DFT results

Calculations on the (001) surface of Li9Bi2Sb [Immm] (21.0 Å film) with HSE06@PBE yield an E_vac − E_CBM of 3.10 eV.

Calculations on the Ag2 Al1 Sc1(110) surface [No. 225] (9.2 Å thick layer) with PBE yield an electron work function of 3.63 eV.

With PBE0@PBE, we obtain for Hf3 O8 Sn1 [No. 156] a calculated width of the largest electronic gap close to E_F of 6.402 eV and a calculated electronic gap between occupied and empty levels of 6.402 eV.

With PBE, we obtain for the α-NaFeO2(11-20) surface (6.1 Å thick layer) (remark: not the ground state; doubtful) an electron work function of 2.27 eV.

Calculations on Mg3 O2 S2 Zn1 [No. 65] with SevenNet-0 (machine-learned potential) yield a Debye temperature from elastic wave velocities of 563.0 K.

With RPBE, we obtain for Ge2 Mg3 N6 Si1 [No. 157] an atomic volume of 12.2 Å³/atom.

Calculations on a neutral V_In center (site 3 of 4) in As7 Ga3 In4 [No. 8] (42-atom host supercell) with r²SCAN+rVV10 (remark: doubtful: the moment doesn't fit the electron count, so bands are partly filled on this k-mesh) yield a cell spin magnetic moment of 0.532 μB and a max. atomic spin moment m_s of 0.037 μB.

Calculations on ZrPtSi2 [Pmn21] with LDA yield a formation enthalpy of -0.79 eV per atom.

With PBE, we obtain for B1 Co1 Fe1 [No. 57] a net spin moment of 1.00 μ_B/atom.

With PBEsol, we obtain for the tetragonal ZrO2(100) surface (10.8 Å thick layer) (remark: doubtful: the cells may differ in a second way, such as a distortion that only some of them made, so their differences needn't come from the stated change) an E_vac − E_CBM of 2.36 eV. Experiment gives ZrO2 (phase not stated) an electron affinity of 2.5 eV.

Calculations on MgSiO3 [R3c] with PBE yield an atomic volume of 8.6 Å³/atom. In experiments on MgSiO3 (Pbca), the volume is 10.42 Å³/atom (diffraction).

Calculations on a Ta_Ti center in O4 Ti1 Zr1 [No. 119] (-1% biaxial strain in the (001) plane, 1/5 doping) with LDA yield a ΔE_sub of 0.77 eV.

Calculations on the In1 Sb1(010) surface [No. 59] (17.5 Å thick layer) with LDA yield an average nearest-neighbor distance of 2.962 Å, a z_max − z_min of the slab's atomic positions of 14.91 Å and a min. internuclear distance of 2.943 Å.

Calculations on the B1 MgO(110) surface (9.0 Å thick layer) with HSE06@PBE yield an E_vac − E_VBM of 6.03 eV. When MgO (Fm-3m) is measured, the ionisation energy is 9.1 eV (UPS).

With PBEsol, we obtain for a neutral V_Y center in Ag1 Mg1 Y1 [No. 157] (27-atom host supercell) a density of states N(E) averaged over approximately E_F ± 0.4 eV of 0.817 states/eV per atom.

With PBEsol, we obtain for the (010) surface of Cd2ZnSeTe2 [Imm2] (6.6 Å film) an E_vac − E_VBM of 5.17 eV.

With PET-OMAD-S (machine-learned potential), we obtain for Mo1 Ta3 [No. 225] a mixing enthalpy (reference states: Mo and Ta, both in space group Im-3m) of -63.88 meV per atom.

Calculations on Br substituting for S (site 1 of 2) in WSeS [C2/m] (1 in 8) with RPBE (remark: doubtful: it includes the strain energy of another functional's geometry) yield a ΔE_sub of 2.17 eV.

Calculations on a Pb_Ga center in Al1 Ga1 N1 P1 [No. 156] (sublattice concentration 1/9) with PET-OMat-S (machine-learned potential) yield a ΔE_sub of 2.99 eV.

With PBE, we obtain for Al2 Ga1 In5 P8 [No. 38] a conduction-band effective mass of 0.10 m_0.

With optB88-vdW, we obtain for a neutral V_S center (site 2 of 2) in Pt3 S2 Se4 [No. 156] (36-atom host supercell) a density of states N(E) averaged over approximately E_F ± 0.4 eV of 0.268 states/eV per atom.

Calculations on Mg1 N2 Sn1 [No. 160] with HSE06 yield a calculated width of the largest electronic gap close to E_F of 0.698 eV and a calculated electronic gap between occupied and empty levels of 0.698 eV. In experiments on Mg1 N2 Sn1 (alloy, Fm-3m), the band gap is 2.3 eV.

With PET-OMat-S (machine-learned potential), we obtain for a neutral Si-on-Mg antisite in orthorhombic MgSiN2 [Pna21] (32-atom cell, from the pure elements) a formation energy of 3.91 eV.

Calculations on the B1 Ti1(001) surface [No. 62] (9.1 Å thick layer) with PBE yield an electron work function of 3.66 eV.